Calculated properties

L10 MnGa in P4/mmm (spins ferromagnetic) was studied in TPSS, where its magnetic moment equals 1.23 μB/atom.
trigonal WMoS3Se in No. 156 (-1.2% biaxial strain in the (0001) plane) was studied in PBE+D3(BJ), where its electron effective mass equals 0.49 m_e.
Within PBE+U, Li5Cr4MnO10 in R-3m is found to have a lattice constant a of 2.978 Å and a lattice constant c of 72.77 Å.
alpha-Ga4GeO8 in No. 12 was studied in PBEsol, where its hole mass (harmonic mean over directions) equals 3.068 m_e.
Within PBEsol, rhombohedral GeSi2C2 in No. 160 (+0.8% biaxial strain in the (0001) plane) is found to have a strain normal to the (0001) plane of -0.414 %.
tetragonal Sr2MoCrO6 in No. 123 was studied in LDA (remark: not the ground state), where its lattice constant a equals 3.869 Å, its lattice constant c equals 7.636 Å, its density equals 6.090 g/cm³, its mean distance to the nearest neighbour equals 2.054 Å, its shortest distance from Mo to its first shell of neighbours equals 1.930 Å and its longest distance from Mo to its first shell of neighbours equals 1.934 Å.
Within TPSS, tetragonal BaNi2PAs in No. 99 (spins alternating (001) planes) is found to have a magnetic moment of 0.00 μB/atom.
Within PBEsol, cubic PbZrO3 (started as Pmmm) is found to have a formation energy of -2.48 eV/atom.
body-centered cubic Co was studied in PBEsol, where its volume equals 10.5 Å³/atom. Experimentally, Co (Fm-3m) has a volume of 11.13 Å³/atom (diffraction).
monoclinic ZnSnO3 in No. 12 (-2% uniaxial strain along [010]) was studied in PBEsol (remark: doubtful), where its hole mass (harmonic mean over directions) equals 2.857 m_e.
Within PBEsol, Ta2Mo2Co11Ni in Amm2 (-0.75% biaxial strain in the (001) plane) is found to have a volume of 11.2 Å³/atom.
willemite-II Si3N4 (-1.5% uniaxial strain along [111]) was studied in HSE06@PBE, where its calculated band gap equals 5.44 eV. In the lab, unstrained Si3N4 (amorphous) shows a band gap of 5.0 eV (approximate value).